{"compound": "ordered In₀.₈Al₀.₂As", "space_group": "I-4, No. 82", "method": "DFT-r2SCAN", "lowest zone-centre optic mode frequency (negative when imaginary) [cm-1]": 64.62}
{"compound": "ZrSc₃", "space_group": "P4/mmm, No. 123", "method": "DFT (LDA)", "average volume per atom [Å3/atom]": 22.1}
{"compound": "La2PtSe", "space_group": "R-3m", "method": "DFT-PBEsol", "density of states within about 0.2 eV of the Fermi energy [states/eV per atom]": 0.628, "average electron speed at the Fermi level [10⁵ m/s]": 2.891, "modulus of rigidity (Hill average) [GPa]": 27.36, "modulus of elasticity (Hill average) [GPa]": 72.79, "second-order elastic constant C11 [GPa]": 106.5, "second-order elastic constant C12 [GPa]": 45.50}
{"compound": "wurtzite magnesium selenide", "space_group": "P6₃mc, No. 186", "system": "(10-10) biaxial strain, ε = -1.2%", "method": "DFT-r2SCAN", "lowest zone-centre optic mode frequency (negative when imaginary) [cm-1]": 59.31, "mean phonon thermal conductivity κ_ph at a temperature of 300 K [W m-1 K-1]": 24.24, "κ_L perpendicular to c at 300 K [W m-1 K-1]": 23.02, "κ_L,c(300 K) [W m-1 K-1]": 26.68, "average κ_L at 300 K (isotopically pure) [W m-1 K-1]": 26.67}
{"compound": "ordered Ga₀.₆₂₅In₀.₃₇₅N", "space_group": "P3m1, No. 156", "method": "DFT-r2SCAN", "remark": "doubtful", "total (electronic + ionic) dielectric constant": 11.6}
{"compound": "antiperovskite Li₃SeF", "method": "PBEsol+D3", "E_form [eV per atom]": -2.04}
{"compound": "ilmenite-type LN", "space_group": "R-3, No. 148", "system": "(0001) biaxial strain, ε = -0.5%", "method": "PET-OMat-S (machine-learned potential)", "average volume per atom [Å3/atom]": 11.5, "expt.": "unstrained LiNbO3 (R-3): volume 11.26 Å³/atom (diffraction)"}
{"compound": "ZrBe₅", "space_group": "P6/mmm, No. 191", "method": "DFT-PBEsol", "average volume per atom [Å3/atom]": 10.2}
{"compound": "Ga2Te3", "space_group": "I41md", "system": "-1.5% biaxial strain in the (001) plane", "method": "DFT (LDA)", "calculated band-gap energy [eV]": 0.66, "expt.": "unstrained Ga2Te3 (sphalerite type, F-43m): band gap 1.1 eV"}
{"compound": "Hf2TiCN2", "space_group": "Imm2", "method": "HISS", "density of states within about 0.2 eV of the Fermi energy [states/eV per atom]": 0.234}
{"compound": "ordered SrTe₀.₂₅Se₀.₇₅", "space_group": "R-3m, No. 166", "method": "r²SCAN+D3(BJ)", "total (electronic + ionic) dielectric constant": 10.3}
{"compound": "ZnPt₄La", "space_group": "F-43m, No. 216", "method": "DFT-PBEsol", "lowest zone-centre optic mode frequency (negative when imaginary) [cm-1]": 30.82, "e-ph coupling constant": 0.634, "mean free path of electrons at 300 K [nm]": 4.329}
{"compound": "AgYBaSe₃", "space_group": "Cmcm, No. 63", "method": "DFT-r2SCAN", "E_form [eV per atom]": -1.82}
{"compound": "In4AlP3Sb2", "space_group": "Imm2", "method": "DFT-r2SCAN", "remark": "without LO-TO splitting", "top zone-centre optical mode [cm-1]": 364}
{"compound": "GaZnAl₄", "space_group": "P4/mmm, No. 123", "method": "DFT-HSE06", "remark": "doubtful", "density of states within about 0.2 eV of the Fermi energy [states/eV per atom]": 0.376}
{"compound": "hafnium monosilicide", "space_group": "P6₃/mmc, No. 194", "method": "DFT (LDA)", "average volume per atom [Å3/atom]": 22.7, "expt.": "HfSi (Pnma): volume 16.97 Å³/atom (diffraction)"}
{"compound": "yttrium orthovanadate", "space_group": "P4/nbm, No. 125", "method": "DFT-r2SCAN", "total energy with respect to the I41/amd structure [meV per atom]": 76.99}
{"compound": "PtBa₂Se", "space_group": "R-3m, No. 166", "method": "evGW0@r²SCAN", "calculated band-gap energy [eV]": 2.42}
{"compound": "ordered Sr₀.₇₅Ca₀.₂₅Se₂", "space_group": "P2, No. 3", "system": "+1.6% uniaxial deformation along [001]", "method": "PET-MAD-S 1.6+D3(BJ) (machine-learned potential)", "strain energy per atom [meV per atom]": 0.550, "applied uniaxial stress (σ > 0 for tension) [GPa]": 0.391}
{"compound": "KNaCdO2", "space_group": "C2/m", "method": "DFT-HSE06", "calculated density [g/cc]": 3.974, "mean NN distance [Å]": 2.331, "lattice parameter along the a axis [Å]": 12.72, "length of lattice vector b [Å]": 3.735, "cell parameter along the c axis [Å]": 9.065, "β angle of the conventional unit cell [°]": 126.7}
{"compound": "La₆Sb₃Se₂S", "space_group": "C2/m, No. 12", "system": "+3% uniaxial deformation along [010]", "method": "optB88-vdW", "calculated band-gap energy [eV]": 0.00}
{"compound": "ditantalum silicide", "space_group": "I4/mcm, No. 140", "system": "+3% (001) biaxial strain, out-of-plane dimension fixed", "method": "DFT-r2SCAN", "lowest zone-centre optic mode frequency (negative when imaginary) [cm-1]": 104.7}
{"compound": "NaLiSrSiO4", "space_group": "I-4", "method": "DFT-PBEsol", "total (electronic + ionic) dielectric constant": 10.6}
{"compound": "IrZr₂", "space_group": "I4/mcm, No. 140", "system": "sheared by +4.5% between the [100] and [001] axes", "method": "rev-vdW-DF2", "remark": "without LO-TO splitting", "top zone-centre optical mode [cm-1]": 205}